r2SCAN meta-GGA run on InAl3STe5 (space group Cm) finished: mean electron effective mass = 0.32 electron masses
DFT (PBEsol) run on CrCo4 (space group I4/m) (remark: doubtful) finished: formation energy = 0.05 eV per atom
r2SCAN meta-GGA run on InGaAlN3 (space group Pmm2), Pmm2 ordered phase, 20% dissimilar pairs finished: lattice constant a = 3.262 Å, lattice constant b = 3.261 Å, lattice constant c = 13.92 Å, density = 5.686 g/cm³, mean distance to the nearest neighbour = 1.984 Å
DFT-LDA run on UCo3 (space group R-3m), +4.5% (0001) biaxial strain, out-of-plane dimension fixed finished: net magnetic moment = 0.00 μB per atom
HSE06 hybrid DFT run on Ba3CaTe2Se2 (space group Imm2) finished: density = 4.802 g/cm³, mean distance to the nearest neighbour = 3.255 Å, lattice constant a = 9.459 Å, lattice constant b = 13.37 Å, lattice constant c = 9.463 Å
r2SCAN+D4 run on C4OS5 (space group Pc), under 8 GPa finished: calculated band gap = 1.34 eV
HSE06 hybrid DFT run on YRu2Cd3 (space group P6/mmm) finished: density of states within about 0.2 eV of the Fermi level = 0.784 states/eV per atom
r2SCAN meta-GGA run on BaSrTi2O6 (space group P4/mmm), (001) plane strained biaxially by +1.6% finished: energy relative to the unstrained cell = 6.571 meV/atom, mean in-plane stress, positive in tension = 5.459 GPa
optB88-vdW run on PbGe11 (space group C222) (remark: doubtful: it includes the strain energy of another functional's geometry) finished: formation energy = 0.09 eV per atom
SevenNet-0 (machine-learned potential) run on TaV3Ir2Co4 (space group Pmc21) finished: elastic Debye temperature = 240.0 K
r2SCAN meta-GGA run on InGa5AsSb5 (space group P3m1), +2.4% [0001] uniaxial strain finished: volume = 29.2 Å³ per atom
HSE06 hybrid DFT run on MoPtTi (space group Cmmm) finished: lowest optical phonon at the zone centre (negative if imaginary) = 77.39 cm⁻¹
r2SCAN+D3(BJ) run on C8H6N2O2S4 (space group P-1) finished: mean electron effective mass = 0.99 electron masses
MACE-MPA-0+D3(BJ) (machine-learned potential) run on C18H10Cl2O2S2 (space group P-1), under 3 GPa finished: volume = 10.2 Å³ per atom [measured: C18H10Cl2O2S2 (P-1) at ambient pressure: volume = 11.20 Å³/atom (130 K, diffraction)]
r2SCAN meta-GGA run on ScHfAu4Si2 (space group Amm2), (001) plane strained biaxially by -0.8% finished: volume = 17.3 Å³ per atom
DFT-LDA run on Rh2Ir3Pt3 (space group C222) finished: density of states within about 0.2 eV of the Fermi level = 1.282 states/eV per atom
DFT (PBEsol) run on V3Mn4Ge (space group R-3m) finished: net magnetic moment = 0.12 μB per atom
r2SCAN meta-GGA run on Ba7ScBi2O2 (space group I4/mmm), keeping the Ba7GaBi2O2 lattice finished: density of states within about 0.4 eV of the Fermi level = 0.864 states/eV per atom
r2SCAN meta-GGA run on Ac2SH4 (space group R-3m) finished: hole mass (harmonic mean over directions) = 0.440 m_e, shear modulus (Hill average) = 41.75 GPa, Young's modulus (Hill average) = 103.9 GPa, elastic constant C11 = 145.3 GPa, elastic constant C12 = 41.74 GPa
EAM (force field) run on CoTi2Cu2 (space group P-3m1) finished: bulk modulus = 110 GPa
PBEsol+DMFT run on hexagonal MnFeGe, +2% [1-100] uniaxial strain finished: largest lasting moment of a d shell in the paramagnet = 3.095 μB, largest instantaneous moment of a d shell = 3.349 μB
DFT (PBEsol) run on BiAlF6 (space group R-3) finished: volume = 14.3 Å³ per atom
MS1 run on TiVIr6 (space group P-6m2), under 10 GPa finished: calculated band gap = 0.00 eV
evGW0@r2SCAN run on C10H8N2 (space group P21/c) finished: calculated band gap = 5.83 eV
MACE-MPA-0 (machine-learned potential) run on Pb5MgSe3Te3 (space group P3m1) finished: lowest optical phonon at the zone centre (negative if imaginary) = 25.26 cm⁻¹
r2SCAN meta-GGA run on BaSi2 (space group P4332) finished: volume = 25.5 Å³ per atom [measured: BaSi2 (P-3m1): volume = 25.20 Å³/atom (diffraction)]
GW (G0W0@PBEsol) run on Ga2SeS (space group Cm), uniaxial [100] strain of -3%, laterally clamped (remark: doubtful: the step to a band edge, which was taken from another method's bands, may not hold here) finished: calculated band gap = 1.84 eV
DD-RSH-CAM run on LiO2I (space group Cmcm) finished: calculated smallest direct gap = 4.096 eV
optPBE-vdW run on Hf5Se3S (space group Cm) finished: volume = 21.1 Å³ per atom
DFT-LDA run on Ca3Cr2O7 (space group I4/mmm) (remark: not the ground state; doubtful: it includes the strain energy of another functional's geometry) finished: formation energy = -2.87 eV per atom
DFT-LDA run on AgNa2Cl3 (space group P-3m1) finished: lowest optical phonon at the zone centre (negative if imaginary) = 80.75 cm⁻¹
DFT (PBEsol) run on Pb2Mg4SSe5 (space group P3m1) finished: volume = 28.8 Å³ per atom